Comparing methods with experiment: lattice constant c

KLiSO4 (P63)
- experiment: 8.63 Å
- experiment: 8.6 Å (II, 298 K)
- experiment: 8.62 Å (H1_4)
- experiment: 8.634 Å (diffraction)
- calculated, r2SCAN meta-GGA: 8.709 Å
- calculated, GGA-PBE: 8.801 Å

La3Ni2B2N3 (I4/mmm)
- experiment: 20.517 Å (tetragonal)
- calculated, GGA-PBEsol: 19.81 Å
- calculated, r2SCAN meta-GGA: 19.88 Å

ZrCl3 (P63/mcm)
- experiment: 6.14 Å (β-TiCl3 type, X-ray diffraction)
- experiment: 6.139 Å
- calculated, PBE0: 6.095 Å
- calculated, HSE06 hybrid DFT: 6.092 Å
- calculated, PBE+D3: 6.008 Å
- calculated, GGA-PBEsol: 6.003 Å
- calculated, DFT-LDA: 5.946 Å

Sc2VIr5B2 (P4/mbm)
- experiment: 3.116 Å (X-ray diffraction)
- calculated, r2SCAN meta-GGA: 3.07 Å
- calculated, GGA-PBE: 3.16 Å